[DFT (r2SCAN)] KPd2Sb2 (space group I4/mmm, No. 139): formation energy = -0.46 eV atom⁻¹
[hybrid DFT (HSE06)] HgN2Te2Th2 (space group P-4m2, No. 115): formation energy = -1.45 eV atom⁻¹
[r²SCAN+rVV10] GeSn2Sr3Te6 (space group Pm, No. 6): formation energy = -1.08 eV atom⁻¹
[DFT (r2SCAN)] ordered Ga0.5Al0.5ICl (space group Fmm2, No. 42): formation energy = -1.05 eV atom⁻¹
[r²SCAN+rVV10] K2Ge2O3 (space group R-3m): formation energy = -1.64 eV atom⁻¹
[DFT (r2SCAN)] Cs2I6ScTl (space group Fm-3m, No. 225): formation energy = -1.45 eV atom⁻¹
[r²SCAN+rVV10] BF4Rb (space group I4_1/amd, No. 141): formation energy = -3.24 eV atom⁻¹ [measured: BF4Rb (Pnma): formation enthalpy = -1880 kJ/mol (298.15 K, National Bureau of Standards critical evaluation of thermochemical measurements)]
[DFT (r2SCAN)] SrAg2As2 (space group I4/mmm): formation energy = -0.53 eV atom⁻¹
[DFT (r2SCAN)] F4LuRb (space group Pnma, No. 62): formation energy = -3.90 eV atom⁻¹
[DFT (r2SCAN)] CoLiS2 (space group P-3m1, No. 164): formation energy = -0.89 eV atom⁻¹
[DFT (PBEsol)] GeMoSc (space group P4/nmm, No. 129): formation energy = -0.57 eV atom⁻¹
[DFT (r2SCAN)] Ir5Li25Lu6 (space group P4/mmm, No. 123): formation energy = -0.28 eV atom⁻¹